Relaxed structures from a DFT study of interstitial Cr in Al2O3 (R-3c)

They can include metastable forms and reference structures, such as a clean host or a free molecule. Learned potentials proposed many of the starting structures, and made any amorphous part.

A periodic cell (Al32CrO48, charge +3, atomic moments summing to 2.7 μB), relaxed in r2SCAN:
81
Lattice="-4.7595 -8.2436 0 -9.5189 0 0 -4.7595 -2.7479 -8.6638" pbc="T T T"
Al -9.515 -8.264 -8.44
Al -11.916 -4.117 -8.44
Al -7.124 -4.111 -8.44
Al -14.278 -8.245 -8.24
O -8.749 -6.76 -7.661
O -11 -5.533 -7.66
O -8.809 -4.197 -7.66
O -8.593 -9.614 -7.578
O -11.146 -8.342 -7.557
O -6.24 -5.484 -7.557
O -13.546 -4.24 -7.578
O -11.169 -2.663 -7.558
O -6.417 -2.636 -7.578
O -13.333 -9.611 -7.538
O -15.933 -8.38 -7.538
O -13.568 -6.743 -7.538
Al -11.924 -6.875 -6.762
Al -7.124 -6.891 -6.761
Al -9.509 -2.727 -6.762
Al -4.759 -2.75 -6.762
Al -9.52 -5.497 -6.64
Al -16.668 -9.619 -6.252
Al -11.893 -9.627 -6.252
Al -14.274 -5.488 -6.252
O -15.007 -9.753 -5.41
O -10.262 -9.758 -5.415
O -12.609 -8.125 -5.409
O -7.873 -8.102 -5.395
O -15.217 -6.86 -5.409
O -10.346 -6.842 -5.433
O -12.596 -5.622 -5.395
O -7.939 -5.544 -5.432
O -10.269 -4.109 -5.432
O -5.459 -4.013 -5.415
O -8.086 -2.77 -5.395
O -12.835 -2.723 -5.415
Al -9.514 -8.341 -4.593
Al -14.278 -8.245 -4.573
Al -11.985 -4.08 -4.593
Al -7.058 -4.071 -4.593
Cr -9.519 -5.497 -4.332
Al -11.979 -6.924 -4.07
Al -7.053 -6.914 -4.07
Al -9.523 -2.653 -4.07
Al -4.759 -2.749 -4.09
O -10.951 -8.225 -3.268
O -6.441 -5.372 -3.268
O -3.82 -4.134 -3.254
O -11.164 -2.893 -3.268
O -6.428 -2.87 -3.254
O -4.03 -1.242 -3.254
O -6.202 -8.271 -3.248
O -13.578 -6.982 -3.248
O -8.768 -6.886 -3.231
O -11.098 -5.451 -3.231
O -8.691 -4.153 -3.23
O -8.775 -1.237 -3.248
Al -4.763 -5.506 -2.411
Al -7.144 -1.367 -2.411
Al -2.37 -1.376 -2.411
Al -9.518 -5.498 -2.023
Al -9.528 -8.268 -1.901
Al -14.278 -8.245 -1.9
Al -11.913 -4.103 -1.902
Al -7.114 -4.12 -1.901
O -12.62 -8.359 -1.085
O -7.868 -8.332 -1.105
O -5.492 -6.754 -1.085
O -12.797 -5.51 -1.106
O -5.469 -4.252 -1.125
O -7.891 -2.653 -1.106
O -3.104 -2.615 -1.125
O -10.444 -1.381 -1.085
O -5.704 -1.383 -1.125
O -10.229 -6.798 -1.003
O -8.038 -5.462 -1.003
O -10.289 -4.234 -1.002
Al -4.76 -2.75 -0.423
Al -11.913 -6.883 -0.223
Al -7.122 -6.878 -0.223
Al -9.522 -2.731 -0.223

A periodic cell (Al32CrO48, charge +6), relaxed in HSE06:
81
Lattice="-4.7595 -8.2436 0 -9.5189 0 0 -4.7595 -2.7479 -8.6638" pbc="T T T"
Al -9.505 -8.276 -8.438
Al -11.922 -4.125 -8.427
Al -7.144 -4.102 -8.443
Al -14.291 -8.24 -8.212
O -8.744 -6.762 -7.673
O -11.01 -5.552 -7.665
O -8.83 -4.186 -7.664
O -8.591 -9.616 -7.573
O -11.14 -8.323 -7.557
O -13.56 -4.236 -7.585
O -6.423 -2.625 -7.564
O -13.32 -9.592 -7.535
O -15.938 -8.402 -7.53
O -13.594 -6.727 -7.527
O -6.268 -5.472 -7.54
O -11.175 -2.682 -7.543
Al -11.961 -6.866 -6.781
Al -7.123 -6.92 -6.794
Al -9.504 -2.697 -6.8
Al -4.761 -2.74 -6.755
Al -9.522 -5.504 -6.683
Al -16.678 -9.627 -6.244
Al -11.912 -9.636 -6.236
Al -14.297 -5.486 -6.239
O -15.015 -9.775 -5.413
O -10.283 -9.76 -5.412
O -12.604 -8.117 -5.412
O -7.886 -8.076 -5.387
O -15.249 -6.852 -5.413
O -10.277 -6.786 -5.39
O -12.591 -5.63 -5.387
O -8.047 -5.5 -5.39
O -10.274 -4.222 -5.385
O -5.462 -4.009 -5.403
O -8.126 -2.787 -5.387
O -12.856 -2.715 -5.403
Al -9.515 -8.376 -4.593
Al -14.294 -8.245 -4.591
Al -12.033 -4.068 -4.589
Al -7.049 -4.044 -4.593
Cr -9.531 -5.496 -4.329
Al -12.012 -6.95 -4.065
Al -7.029 -6.927 -4.069
Al -4.768 -2.749 -4.067
Al -9.547 -2.617 -4.065
O -6.206 -8.28 -3.255
O -10.936 -8.207 -3.271
O -13.599 -6.986 -3.255
O -8.789 -6.773 -3.274
O -11.015 -5.494 -3.268
O -6.471 -5.364 -3.271
O -8.785 -4.209 -3.268
O -11.176 -2.919 -3.271
O -3.813 -4.142 -3.245
O -6.458 -2.878 -3.247
O -8.779 -1.234 -3.246
O -4.047 -1.22 -3.245
Al -4.765 -5.508 -2.419
Al -7.149 -1.358 -2.423
Al -2.384 -1.368 -2.414
Al -9.541 -5.493 -1.975
Al -14.301 -8.254 -1.903
Al -9.558 -8.298 -1.858
Al -11.939 -4.075 -1.864
Al -7.101 -4.129 -1.877
O -12.639 -8.37 -1.094
O -7.887 -8.312 -1.115
O -5.502 -6.759 -1.074
O -12.794 -5.523 -1.118
O -5.468 -4.268 -1.131
O -7.923 -2.672 -1.101
O -3.124 -2.593 -1.128
O -10.471 -1.378 -1.085
O -5.742 -1.403 -1.123
O -10.232 -6.809 -0.994
O -8.053 -5.443 -0.994
O -10.318 -4.234 -0.985
Al -4.771 -2.755 -0.446
Al -11.918 -6.893 -0.215
Al -7.14 -6.87 -0.231
Al -9.558 -2.719 -0.22

A periodic cell (Al32CrO48, charge +1, net moment 3 μB), relaxed in HSE06:
81
Lattice="-4.7595 -8.2436 0 -9.5189 0 0 -4.7595 -2.7479 -8.6638" pbc="T T T"
Al -9.524 -8.26 -8.43
Al -11.901 -4.116 -8.429
Al -7.122 -4.118 -8.436
Al -14.269 -8.24 -8.299
O -13.344 -9.619 -7.561
O -8.597 -9.62 -7.576
O -15.928 -8.367 -7.564
O -11.165 -8.355 -7.573
O -8.761 -6.759 -7.634
O -13.536 -6.749 -7.561
O -10.97 -5.514 -7.618
O -6.192 -5.494 -7.603
O -13.535 -4.233 -7.58
O -8.797 -4.207 -7.63
O -11.171 -2.64 -7.573
O -6.409 -2.638 -7.582
Al -7.101 -6.872 -6.756
Al -11.896 -6.877 -6.726
Al -4.754 -2.752 -6.744
Al -9.521 -2.733 -6.737
Al -9.476 -5.496 -6.53
Al -11.893 -9.623 -6.253
Al -14.263 -5.494 -6.255
Al -16.663 -9.62 -6.249
O -7.709 -5.584 -5.509
O -15.005 -9.723 -5.415
O -10.252 -9.748 -5.415
O -12.628 -8.143 -5.407
O -7.863 -8.123 -5.425
O -15.161 -6.892 -5.423
O -10.449 -6.932 -5.417
O -12.614 -5.615 -5.407
O -10.301 -3.973 -5.412
O -5.455 -4.004 -5.423
O -8.07 -2.755 -5.424
O -12.829 -2.732 -5.407
Al -14.271 -8.251 -4.571
Al -9.504 -8.305 -4.576
Al -11.965 -4.102 -4.55
Al -7.082 -4.092 -4.599
Cr -9.518 -5.497 -4.331
Al -11.955 -6.903 -4.065
Al -7.072 -6.892 -4.113
Al -9.533 -2.689 -4.087
Al -4.766 -2.743 -4.092
O -6.208 -8.263 -3.256
O -8.736 -7.022 -3.251
O -6.423 -5.38 -3.256
O -6.409 -2.852 -3.257
O -10.967 -8.24 -3.239
O -13.582 -6.99 -3.241
O -11.329 -5.411 -3.154
O -8.588 -4.063 -3.246
O -3.877 -4.103 -3.24
O -11.174 -2.872 -3.238
O -4.032 -1.271 -3.248
O -8.785 -1.247 -3.248
Al -4.774 -5.501 -2.408
Al -7.144 -1.372 -2.41
Al -2.374 -1.375 -2.414
Al -9.561 -5.498 -2.133
Al -9.516 -8.262 -1.926
Al -14.283 -8.242 -1.919
Al -11.936 -4.123 -1.908
Al -7.141 -4.118 -1.937
O -12.628 -8.356 -1.081
O -7.866 -8.354 -1.09
O -5.502 -6.761 -1.083
O -12.845 -5.501 -1.06
O -5.502 -4.246 -1.102
O -7.873 -2.639 -1.09
O -3.109 -2.628 -1.099
O -10.44 -1.375 -1.088
O -5.693 -1.375 -1.102
O -10.24 -6.788 -1.033
O -8.067 -5.481 -1.045
O -10.276 -4.236 -1.029
Al -4.768 -2.754 -0.364
Al -11.915 -6.877 -0.227
Al -7.136 -6.878 -0.234
Al -9.513 -2.734 -0.233

A periodic cell (Al32CrO48, charge +1, net moment 1 μB), relaxed in HSE06 with forces of up to 0.13 eV/Å left:
81
Lattice="-4.7595 -8.2436 0 -9.5189 0 0 -4.7595 -2.7479 -8.6638" pbc="T T T"
Al -9.522 -8.26 -8.433
Al -11.905 -4.116 -8.432
Al -7.125 -4.118 -8.434
Al -14.276 -8.243 -8.304
O -13.348 -9.62 -7.561
O -8.597 -9.617 -7.579
O -15.933 -8.364 -7.561
O -11.167 -8.357 -7.578
O -8.765 -6.761 -7.63
O -13.548 -6.749 -7.56
O -10.98 -5.514 -7.624
O -6.211 -5.494 -7.583
O -13.542 -4.234 -7.578
O -8.796 -4.21 -7.626
O -11.174 -2.639 -7.578
O -6.412 -2.638 -7.581
Al -11.903 -6.88 -6.734
Al -7.119 -6.875 -6.741
Al -4.759 -2.751 -6.744
Al -9.523 -2.734 -6.736
Al -9.5 -5.494 -6.527
Al -16.663 -9.62 -6.252
Al -11.895 -9.624 -6.253
Al -14.27 -5.491 -6.25
O -7.794 -5.592 -5.451
O -15.008 -9.721 -5.413
O -10.254 -9.747 -5.415
O -12.635 -8.142 -5.414
O -7.866 -8.126 -5.419
O -15.183 -6.879 -5.417
O -10.454 -6.931 -5.436
O -12.615 -5.614 -5.414
O -10.301 -3.973 -5.431
O -5.471 -4.009 -5.416
O -8.073 -2.754 -5.418
O -12.833 -2.735 -5.414
Al -9.507 -8.297 -4.578
Al -14.273 -8.246 -4.57
Al -11.951 -4.101 -4.568
Al -7.103 -4.092 -4.583
Cr -9.519 -5.497 -4.332
Al -11.934 -6.902 -4.08
Al -7.086 -6.894 -4.095
Al -9.53 -2.698 -4.085
Al -4.764 -2.748 -4.093
O -6.205 -8.259 -3.249
O -10.964 -8.241 -3.245
O -13.566 -6.986 -3.247
O -8.737 -7.022 -3.232
O -11.243 -5.403 -3.212
O -6.422 -5.381 -3.249
O -8.583 -4.064 -3.227
O -3.854 -4.116 -3.246
O -11.171 -2.869 -3.244
O -6.402 -2.853 -3.249
O -4.03 -1.273 -3.25
O -8.784 -1.247 -3.248
Al -4.767 -5.503 -2.413
Al -7.142 -1.371 -2.41
Al -2.374 -1.375 -2.411
Al -9.537 -5.501 -2.136
Al -9.514 -8.26 -1.927
Al -14.278 -8.244 -1.919
Al -11.918 -4.12 -1.922
Al -7.134 -4.114 -1.929
O -12.626 -8.357 -1.082
O -7.864 -8.356 -1.086
O -5.495 -6.761 -1.085
O -12.826 -5.501 -1.081
O -5.489 -4.245 -1.103
O -7.87 -2.638 -1.085
O -3.105 -2.631 -1.102
O -10.44 -1.377 -1.084
O -5.689 -1.375 -1.102
O -10.241 -6.785 -1.037
O -8.057 -5.481 -1.04
O -10.272 -4.234 -1.033
Al -4.761 -2.752 -0.359
Al -11.912 -6.876 -0.229
Al -7.132 -6.879 -0.231
Al -9.515 -2.734 -0.23

A periodic cell (Al32CrO48, charge +5, net moment 1 μB), relaxed in DD-RSH-CAM with forces of up to 0.10 eV/Å left:
81
Lattice="-4.7595 -8.2436 0 -9.5189 0 0 -4.7595 -2.7479 -8.6638" pbc="T T T"
Al -14.25 -8.21 -8.428
Al -11.931 -4.068 -8.416
Al -7.1 -4.092 -8.399
O -13.302 -9.555 -7.558
O -15.921 -8.389 -7.569
O -13.6 -6.726 -7.555
O -10.969 -5.514 -7.562
O -13.553 -4.233 -7.556
O -8.822 -4.202 -7.584
O -8.715 -9.496 -7.532
O -11.024 -8.259 -7.538
O -8.793 -6.855 -7.519
O -6.265 -5.455 -7.487
O -11.188 -2.605 -7.545
O -6.404 -2.576 -7.535
Al -7.023 -6.923 -6.788
Al -12.016 -6.844 -6.723
Al -4.76 -2.798 -6.741
Al -9.497 -2.643 -6.743
Al -9.519 -8.221 -6.475
Cr -9.62 -5.361 -6.336
Al -16.597 -9.661 -6.217
Al -11.945 -9.626 -6.214
Al -14.296 -5.455 -6.22
O -7.945 -5.452 -5.49
O -10.28 -4.032 -5.452
O -14.979 -9.729 -5.389
O -10.217 -9.538 -5.401
O -12.596 -8.1 -5.411
O -7.979 -8.123 -5.437
O -15.276 -6.857 -5.379
O -10.326 -6.924 -5.415
O -12.607 -5.609 -5.404
O -5.491 -3.929 -5.391
O -12.838 -2.707 -5.402
O -8.083 -2.728 -5.391
Al -14.245 -8.233 -4.559
Al -11.928 -4.109 -4.532
Al -7.089 -3.96 -4.466
Al -9.491 -8.196 -4.171
Al -4.705 -2.707 -4.051
Al -11.918 -6.845 -4.034
Al -9.491 -2.665 -3.999
Al -7.013 -6.894 -3.937
O -13.568 -6.964 -3.28
O -11.136 -5.368 -3.265
O -6.41 -5.319 -3.296
O -3.804 -4.089 -3.266
O -6.191 -8.282 -3.226
O -8.691 -6.892 -3.229
O -8.571 -4.073 -3.242
O -11.152 -2.855 -3.246
O -6.373 -2.774 -3.238
O -8.756 -1.206 -3.216
O -10.957 -8.161 -3.141
O -4.021 -1.24 -3.142
Al -4.746 -5.459 -2.578
Al -9.497 -5.442 -2.386
Al -2.345 -1.389 -2.357
Al -7.129 -1.328 -2.365
Al -14.264 -8.241 -1.901
Al -11.857 -4.106 -1.918
Al -7.151 -4.079 -1.881
Al -9.505 -8.228 -1.708
O -5.525 -6.737 -1.153
O -12.792 -5.498 -1.134
O -10.23 -4.215 -1.062
O -5.459 -4.184 -1.149
O -7.849 -8.357 -1.018
O -12.633 -8.306 -1.029
O -10.197 -6.716 -1.04
O -8.02 -5.455 -1.04
O -7.844 -2.598 -1.05
O -3.087 -2.639 -1.044
O -10.437 -1.363 -1.043
O -5.703 -1.339 -1.024
Al -4.753 -2.704 -0.357
Al -11.845 -6.834 -0.262
Al -7.137 -6.872 -0.242
Al -9.496 -2.729 -0.242
Al -4.758 -5.494 -0.125

A periodic cell (Al32CrO48, charge +4, net moment 2 μB), relaxed in DD-RSH-CAM with forces of up to 0.12 eV/Å left:
81
Lattice="-4.7595 -8.2436 0 -9.5189 0 0 -4.7595 -2.7479 -8.6638" pbc="T T T"
Al -14.264 -8.199 -8.411
Al -11.907 -4.071 -8.41
Al -7.096 -4.09 -8.407
O -13.305 -9.556 -7.555
O -13.567 -6.722 -7.563
O -6.199 -5.45 -7.558
O -13.529 -4.223 -7.561
O -8.789 -4.205 -7.564
O -8.711 -9.493 -7.537
O -15.939 -8.348 -7.543
O -11.012 -8.254 -7.534
O -8.794 -6.858 -7.516
O -10.924 -5.504 -7.542
O -11.183 -2.588 -7.542
O -6.398 -2.572 -7.541
Al -7.035 -6.828 -6.758
Al -11.981 -6.825 -6.728
Al -4.753 -2.799 -6.743
Al -9.497 -2.666 -6.737
Al -9.508 -8.229 -6.468
Cr -9.512 -5.387 -6.256
Al -16.588 -9.638 -6.208
Al -11.952 -9.628 -6.212
Al -14.272 -5.459 -6.24
O -14.976 -9.726 -5.387
O -10.223 -9.554 -5.408
O -7.995 -8.162 -5.414
O -12.598 -8.098 -5.412
O -10.32 -6.944 -5.395
O -15.242 -6.849 -5.405
O -12.591 -5.606 -5.408
O -7.888 -5.586 -5.433
O -10.257 -4.025 -5.438
O -5.481 -3.942 -5.406
O -12.833 -2.71 -5.412
O -8.083 -2.733 -5.396
Al -14.273 -8.215 -4.559
Al -11.918 -4.104 -4.535
Al -7.126 -4.055 -4.544
Al -9.506 -8.22 -4.161
Al -4.732 -2.731 -4.055
Al -11.918 -6.85 -4.04
Al -7.115 -6.836 -4.033
Al -9.487 -2.677 -4.008
O -6.229 -8.235 -3.258
O -13.566 -6.964 -3.278
O -11.141 -5.37 -3.26
O -6.419 -5.324 -3.29
O -3.81 -4.099 -3.271
O -6.396 -2.794 -3.257
O -8.739 -6.949 -3.152
O -8.585 -4.086 -3.239
O -11.157 -2.847 -3.247
O -8.773 -1.204 -3.218
O -10.98 -8.178 -3.142
O -4.038 -1.266 -3.145
Al -4.76 -5.466 -2.581
Al -9.505 -5.446 -2.373
Al -2.354 -1.363 -2.376
Al -7.139 -1.341 -2.367
Al -14.27 -8.225 -1.916
Al -11.866 -4.094 -1.918
Al -7.148 -4.076 -1.92
Al -9.506 -8.204 -1.713
O -5.525 -6.724 -1.15
O -12.798 -5.49 -1.132
O -10.232 -4.212 -1.066
O -5.46 -4.172 -1.146
O -7.842 -2.595 -1.057
O -10.437 -1.343 -1.067
O -7.852 -8.356 -1.013
O -12.637 -8.301 -1.028
O -10.216 -6.708 -1.015
O -8.023 -5.45 -1.04
O -3.094 -2.636 -1.04
O -5.697 -1.328 -1.015
Al -4.757 -2.692 -0.309
Al -7.142 -6.864 -0.247
Al -11.862 -6.825 -0.242
Al -9.503 -2.718 -0.247
Al -4.762 -5.475 -0.124

A periodic cell (Al32CrO48, charge +3, net moment 3 μB), relaxed in DD-RSH-CAM:
81
Lattice="-4.7595 -8.2436 0 -9.5189 0 0 -4.7595 -2.7479 -8.6638" pbc="T T T"
Al -14.269 -8.204 -8.401
Al -11.912 -4.082 -8.406
Al -7.115 -4.092 -8.405
O -13.314 -9.567 -7.553
O -13.569 -6.722 -7.567
O -10.98 -5.487 -7.584
O -6.198 -5.451 -7.562
O -13.54 -4.219 -7.565
O -8.787 -4.197 -7.59
O -11.196 -2.577 -7.554
O -8.717 -9.498 -7.541
O -15.945 -8.337 -7.542
O -11.017 -8.257 -7.538
O -8.791 -6.881 -7.519
O -6.4 -2.574 -7.545
Al -11.971 -6.807 -6.747
Al -7.038 -6.811 -6.725
Al -4.758 -2.798 -6.737
Al -9.516 -2.704 -6.713
Al -9.513 -8.236 -6.468
Cr -9.501 -5.424 -6.266
Al -16.584 -9.631 -6.211
Al -11.962 -9.63 -6.214
Al -14.266 -5.462 -6.24
O -14.977 -9.69 -5.396
O -10.225 -9.569 -5.416
O -8.001 -8.173 -5.414
O -12.6 -8.098 -5.419
O -10.334 -6.988 -5.379
O -15.203 -6.859 -5.403
O -12.58 -5.603 -5.413
O -7.792 -5.614 -5.383
O -10.263 -3.91 -5.385
O -5.471 -3.948 -5.403
O -12.837 -2.7 -5.414
O -8.065 -2.735 -5.396
Al -14.264 -8.221 -4.559
Al -11.884 -4.087 -4.559
Al -7.128 -4.082 -4.552
Al -9.507 -8.217 -4.162
Al -11.903 -6.851 -4.058
Al -4.73 -2.737 -4.058
Al -7.109 -6.806 -4.038
Al -9.512 -2.716 -4.046
O -6.231 -8.219 -3.254
O -13.55 -6.967 -3.276
O -11.135 -5.369 -3.261
O -6.393 -5.322 -3.26
O -3.8 -4.099 -3.278
O -6.392 -2.799 -3.258
O -8.574 -4.096 -3.23
O -11.169 -2.83 -3.221
O -8.785 -1.219 -3.23
O -10.983 -8.185 -3.14
O -8.741 -6.951 -3.145
O -4.04 -1.266 -3.147
Al -4.738 -5.466 -2.575
Al -9.504 -5.445 -2.373
Al -2.357 -1.352 -2.372
Al -7.15 -1.349 -2.375
Al -14.275 -8.228 -1.923
Al -11.869 -4.083 -1.925
Al -7.142 -4.078 -1.922
Al -9.512 -8.205 -1.715
O -5.515 -6.724 -1.14
O -12.797 -5.492 -1.139
O -10.236 -4.214 -1.066
O -5.455 -4.169 -1.142
O -7.859 -2.595 -1.074
O -10.444 -1.339 -1.063
O -12.646 -8.304 -1.033
O -7.853 -8.348 -1.024
O -10.221 -6.708 -1.014
O -8.023 -5.452 -1.033
O -3.107 -2.634 -1.037
O -5.707 -1.324 -1.027
Al -4.778 -2.681 -0.28
Al -7.14 -6.864 -0.241
Al -11.867 -6.83 -0.238
Al -9.512 -2.718 -0.248
Al -4.754 -5.464 -0.117

A periodic cell (Al32CrO48, charge +2, net moment 2 μB), relaxed in DD-RSH-CAM:
81
Lattice="-4.7595 -8.2436 0 -9.5189 0 0 -4.7595 -2.7479 -8.6638" pbc="T T T"
Al -9.52 -8.259 -8.436
Al -11.91 -4.115 -8.436
Al -7.126 -4.117 -8.435
Al -14.278 -8.245 -8.272
O -13.341 -9.617 -7.55
O -8.592 -9.616 -7.582
O -11.161 -8.351 -7.568
O -8.767 -6.752 -7.637
O -13.559 -6.747 -7.551
O -10.985 -5.521 -7.638
O -6.225 -5.492 -7.568
O -13.548 -4.24 -7.581
O -8.807 -4.217 -7.636
O -11.17 -2.645 -7.569
O -6.416 -2.634 -7.581
O -15.934 -8.369 -7.55
Al -4.759 -2.749 -6.754
Al -11.916 -6.877 -6.746
Al -7.127 -6.883 -6.745
Al -9.515 -2.734 -6.746
Al -9.522 -5.498 -6.57
Al -16.665 -9.619 -6.254
Al -11.895 -9.626 -6.253
Al -14.275 -5.491 -6.254
O -10.254 -9.754 -5.416
O -15.005 -9.74 -5.41
O -12.622 -8.131 -5.41
O -7.867 -8.117 -5.41
O -15.206 -6.869 -5.409
O -10.404 -6.883 -5.422
O -12.611 -5.621 -5.409
O -7.871 -5.575 -5.418
O -10.278 -4.038 -5.422
O -5.466 -4.008 -5.416
O -8.077 -2.759 -5.408
O -12.835 -2.733 -5.416
Al -9.509 -8.323 -4.582
Al -14.278 -8.246 -4.571
Al -11.97 -4.093 -4.582
Al -7.075 -4.077 -4.581
Cr -9.518 -5.497 -4.331
Al -11.962 -6.917 -4.081
Al -7.067 -6.901 -4.082
Al -9.527 -2.671 -4.081
Al -4.759 -2.749 -4.092
O -10.96 -8.235 -3.255
O -6.426 -5.374 -3.254
O -3.83 -4.126 -3.254
O -11.169 -2.878 -3.254
O -6.415 -2.864 -3.253
O -4.032 -1.255 -3.253
O -6.201 -8.262 -3.248
O -13.571 -6.986 -3.247
O -8.76 -6.958 -3.243
O -11.164 -5.42 -3.244
O -8.632 -4.11 -3.242
O -8.783 -1.24 -3.248
Al -4.762 -5.503 -2.409
Al -7.142 -1.369 -2.41
Al -2.372 -1.375 -2.409
Al -9.518 -5.497 -2.092
Al -9.522 -8.261 -1.918
Al -14.278 -8.245 -1.909
Al -11.911 -4.112 -1.918
Al -7.122 -4.118 -1.917
O -12.621 -8.36 -1.082
O -7.867 -8.349 -1.094
O -5.489 -6.755 -1.082
O -12.813 -5.502 -1.095
O -5.478 -4.248 -1.113
O -7.877 -2.643 -1.095
O -3.103 -2.625 -1.113
O -10.445 -1.379 -1.082
O -5.696 -1.377 -1.113
O -10.231 -6.779 -1.027
O -8.054 -5.474 -1.026
O -10.272 -4.242 -1.026
Al -4.759 -2.75 -0.39
Al -11.911 -6.877 -0.227
Al -7.127 -6.88 -0.227
Al -9.518 -2.736 -0.227

A periodic cell (Al32CrO48, charge +1, net moment 1 μB), relaxed in DD-RSH-CAM:
81
Lattice="-4.7595 -8.2436 0 -9.5189 0 0 -4.7595 -2.7479 -8.6638" pbc="T T T"
Al -9.523 -8.256 -8.434
Al -11.906 -4.114 -8.433
Al -7.126 -4.12 -8.434
Al -14.277 -8.243 -8.3
O -13.348 -9.62 -7.56
O -8.596 -9.615 -7.581
O -15.934 -8.361 -7.559
O -11.169 -8.359 -7.58
O -8.773 -6.751 -7.625
O -13.55 -6.749 -7.559
O -10.978 -5.513 -7.624
O -6.211 -5.495 -7.581
O -13.546 -4.236 -7.58
O -8.8 -4.218 -7.624
O -11.175 -2.633 -7.579
O -6.413 -2.637 -7.581
Al -11.904 -6.881 -6.732
Al -7.124 -6.873 -6.734
Al -9.524 -2.734 -6.734
Al -4.759 -2.75 -6.744
Al -9.513 -5.489 -6.526
Al -16.664 -9.617 -6.251
Al -11.896 -9.623 -6.253
Al -14.273 -5.493 -6.251
O -10.253 -9.752 -5.416
O -15.007 -9.72 -5.412
O -12.636 -8.14 -5.412
O -7.868 -8.125 -5.416
O -15.19 -6.877 -5.412
O -10.456 -6.936 -5.434
O -12.617 -5.617 -5.415
O -7.803 -5.596 -5.44
O -10.297 -3.967 -5.437
O -5.471 -4.008 -5.417
O -8.072 -2.753 -5.418
O -12.835 -2.736 -5.415
Al -9.513 -8.304 -4.574
Al -14.276 -8.243 -4.569
Al -11.947 -4.102 -4.577
Al -7.101 -4.09 -4.581
Cr -9.518 -5.497 -4.331
Al -11.936 -6.905 -4.082
Al -7.09 -6.892 -4.087
Al -4.761 -2.751 -4.094
Al -9.524 -2.691 -4.089
O -3.847 -4.118 -3.252
O -6.401 -2.854 -3.251
O -4.031 -1.275 -3.251
O -6.202 -8.259 -3.248
O -10.965 -8.242 -3.245
O -13.566 -6.987 -3.246
O -8.74 -7.028 -3.227
O -11.234 -5.399 -3.223
O -6.421 -5.377 -3.248
O -8.58 -4.058 -3.229
O -11.169 -2.87 -3.248
O -8.784 -1.243 -3.247
Al -4.764 -5.502 -2.412
Al -7.141 -1.372 -2.41
Al -2.373 -1.377 -2.412
Al -9.524 -5.506 -2.137
Al -9.513 -8.261 -1.929
Al -14.278 -8.245 -1.919
Al -11.914 -4.122 -1.929
Al -7.133 -4.113 -1.931
O -12.624 -8.358 -1.082
O -7.863 -8.362 -1.084
O -5.491 -6.759 -1.083
O -12.826 -5.5 -1.083
O -5.487 -4.245 -1.104
O -7.868 -2.635 -1.083
O -3.103 -2.633 -1.105
O -10.441 -1.379 -1.083
O -5.69 -1.375 -1.103
O -10.237 -6.777 -1.039
O -8.059 -5.482 -1.039
O -10.264 -4.243 -1.038
Al -4.76 -2.752 -0.363
Al -11.912 -6.874 -0.229
Al -7.131 -6.881 -0.231
Al -9.515 -2.739 -0.229

A periodic cell (Al32CrO48), relaxed in DD-RSH-CAM:
81
Lattice="-4.7595 -8.2436 0 -9.5189 0 0 -4.7595 -2.7479 -8.6638" pbc="T T T"
Al -9.524 -8.254 -8.431
Al -11.904 -4.114 -8.431
Al -7.129 -4.123 -8.43
Al -14.278 -8.245 -8.33
O -13.353 -9.623 -7.573
O -8.598 -9.617 -7.582
O -15.934 -8.356 -7.572
O -11.176 -8.367 -7.588
O -13.548 -6.753 -7.573
O -8.778 -6.754 -7.609
O -10.979 -5.509 -7.61
O -6.204 -5.498 -7.588
O -13.546 -4.233 -7.581
O -8.798 -4.226 -7.608
O -11.176 -2.625 -7.588
O -6.411 -2.639 -7.581
Al -11.908 -6.889 -6.723
Al -7.12 -6.872 -6.723
Al -9.528 -2.733 -6.723
Al -4.759 -2.75 -6.735
Al -9.521 -5.497 -6.474
Al -16.661 -9.62 -6.25
Al -11.896 -9.622 -6.249
Al -14.278 -5.494 -6.249
O -15.009 -9.701 -5.417
O -10.248 -9.748 -5.417
O -12.653 -8.153 -5.417
O -7.863 -8.134 -5.428
O -10.507 -6.986 -5.437
O -15.171 -6.885 -5.416
O -12.628 -5.617 -5.428
O -7.733 -5.612 -5.434
O -5.474 -4.006 -5.417
O -10.315 -3.898 -5.437
O -12.834 -2.741 -5.417
O -8.066 -2.746 -5.427
Al -9.507 -8.272 -4.575
Al -14.278 -8.246 -4.567
Al -11.928 -4.119 -4.575
Al -7.121 -4.102 -4.574
Cr -9.518 -5.498 -4.33
Al -11.917 -6.893 -4.088
Al -7.109 -6.876 -4.088
Al -9.529 -2.722 -4.088
Al -4.76 -2.749 -4.096
O -6.203 -8.254 -3.246
O -10.971 -8.248 -3.237
O -8.721 -7.1 -3.227
O -13.563 -6.989 -3.247
O -11.305 -5.382 -3.229
O -6.409 -5.378 -3.235
O -3.866 -4.109 -3.247
O -8.528 -4.006 -3.227
O -11.174 -2.861 -3.236
O -6.383 -2.841 -3.246
O -4.028 -1.295 -3.246
O -8.789 -1.246 -3.247
Al -4.76 -5.501 -2.414
Al -7.141 -1.372 -2.414
Al -2.375 -1.375 -2.414
Al -9.518 -5.497 -2.187
Al -9.508 -8.262 -1.94
Al -14.278 -8.245 -1.928
Al -11.918 -4.123 -1.941
Al -7.129 -4.106 -1.94
O -12.626 -8.356 -1.082
O -7.861 -8.37 -1.075
O -10.239 -6.769 -1.055
O -5.491 -6.761 -1.082
O -12.833 -5.497 -1.075
O -8.058 -5.486 -1.054
O -10.259 -4.24 -1.054
O -5.489 -4.241 -1.09
O -7.861 -2.628 -1.075
O -3.104 -2.639 -1.091
O -10.439 -1.377 -1.081
O -5.684 -1.371 -1.091
Al -4.759 -2.75 -0.332
Al -11.909 -6.871 -0.233
Al -7.134 -6.881 -0.232
Al -9.514 -2.741 -0.232
